Simulation summary

With DFT (r2SCAN), we obtain for CaNdAlO$_{4}$ (space group No. 63) an atomic volume of 11.7 Å^3/atom. With RPBE, we obtain for the (0001) surface of LiMgMo2N4 (space group P-3m1) (slab: large) a ΔE_H (RPBE) of -1.29 eV. With DFT (r2SCAN), we obtain for SrO (space group P63/mmc) an elastic shear modulus of 49 GPa and an E of 124 GPa. When SrO (Fm-3m) is measured, the shear modulus is 58.7 GPa and the Young's modulus is 146.9 GPa (240 K, Hill average of single-crystal elastic constants). With DFT (r2SCAN), we obtain for LiTaO$_{3}$ (lithium tantalate) (space group No. 62) a ΔE$_{f}$ of -2.83 eV/atom. When LiTaO3 (rhombohedral, R3c) is measured, the formation enthalpy is -1416 kJ/mol (powder, 298 K, oxide melt solution calorimetry with thermochemical cycle). Calculations on trirutile zinc tantalate with a fit to the RPA's screening (on r2SCAN's bands) yield a screening parameter μ of 1.41 Å⁻¹. Calculations on Ba12Zr9Mo2O36 (space group R-3m) with hybrid DFT (HSE06) yield a calculated band-gap energy of 3.72 eV. With DFT (r2SCAN), we obtain for monoclinic ErNi₂B₂ (erbium nickel boride) (space group C2/c) a density of 8.66 g/cm3, a decomposition energy ΔE$_{d}$ (compound minus competing phases) of -17 meV atom⁻¹ and a density of states at the Fermi level of 0.45 per eV per atom. Calculations on InGa$_{2}$AlTe$_{4}$ (space group No. 156) with r2SCAN+rVV10 yield a density of 5.15 g/cm3, a decomposition energy ΔE$_{d}$ (compound minus competing phases) of 18 meV atom⁻¹ and a cohesive energy E$_{c}$ of 3.23 eV/atom. With r2SCAN+DMFT at 600 K, we obtain for V$_{2}$SiS$_{4}$ (space group No. 62) (double counting: following, kelvin: 600) a magnetic-ion character at the poorer band edge in DMFT, set to 0 if gapless or if a wide band determines the gap of 71 %. Calculations on Ca10NiCr9O38(O2) (space group C2) with r2SCAN+U yield a bulk modulus B$_{0}$ of 75 GPa. With DFT (r2SCAN), we obtain for Ti$_{2}$ReBe (space group No. 123) a ΔE$_{f}$ of -0.33 eV/atom. Calculations on the Pb$_{2}$TiO$_{4}$(001) surface (space group No. 135) (atoms: as cut, against: water) with r2SCAN+rVV10 yield a semi-local DFT ionization potential (IP) of 5.24 eV and an electron affinity (semilocal DFT) of 3.24 eV. With r2SCAN+rVV10, we obtain for Be$_{2}$GaAlSbAsTe$_{2}$ (space group No. 4) a magnetic moment per atom of 0.00 μB per atom. With hybrid DFT (HSE06), we obtain for triclinic copper tungstate a ΔE$_{f}$ of -1.66 eV/atom. Experimentally, it has a formation enthalpy of -1105 kJ/mol (298 K). Calculations on NbVO$_{5}$ (space group No. 85) with SCAN yield an atomic volume of 13.1 Å^3/atom. Calculations on Sc$_{2}$HTe (space group No. 129) with r2SCAN+rVV10 yield an atomic volume of 19.1 Å^3/atom.